First-principles data

At the DFT-PBEsol level, Au2Hf (space group I4/mmm) (under an applied pressure of 4 GPa) shows a calculated electronic band gap of 0.00 eV.
According to PBEsol+U, ferruccite (NaBF4) has an average volume per atom of 11.7 Å^3/atom. Experiment gives it a volume of 12.11 Å³/atom (diffraction).
According to DFT (LDA), Sn4S5Se3 (space group Cm) (Cm ordered phase, 46% dissimilar pairs) has a calculated electronic band gap of 0.60 eV. In the lab, SnS1.25Se0.75 (alloy, P-3m1) shows an optical gap of 1.71 eV (300 K, piezoreflectance).
According to DFT-PBE, TaNbN (space group P3m1) (on the lattice of TaNbC) (remark: doubtful) has a direction-averaged ρλ of 10.10 10⁻¹⁶ Ω m² and an out-of-plane (c-axis) ρλ product of 8.456 10⁻¹⁶ Ω m².
At the DFT-PBEsol level, delta-HfN shows a bulk modulus B of 293 GPa. When it is measured, the bulk modulus is 306 GPa (rock salt).
According to DFT-PBEsol, TlAlPAs (space group Pmm2) (on the lattice of InAlPAs) has a mean distance to the closest neighbouring atom of 2.439 angstrom and an average distance from the Tl site to its 4 nearest neighbors of 2.596 angstrom.
According to GFN1-xTB (tight binding), Ni3RuSi8 (space group Cmmm) has a minimum optical phonon frequency ω_min at the Γ point (imaginary modes negative) of -101.8 1/cm.
At the PBE+D3(BJ) level, MoVS2Te2 (space group P3m1) shows an average volume per atom of 20.4 Å^3/atom.